TiCu [P4/nmm], -3% biaxial strain in the (001) plane by PET-MAD-S 1.6 (machine-learned potential) -> volume per atom 13.8 Å³/atom; vs experiment: unstrained TiCu (P4/nmm): volume 14.22 Å³/atom (diffraction)
AlNbO$_{4}$ [P$\bar{4}$m2] by r2SCAN (remark: doubtful) -> orientationally averaged effective hole mass (harmonic average) 1.074 m_e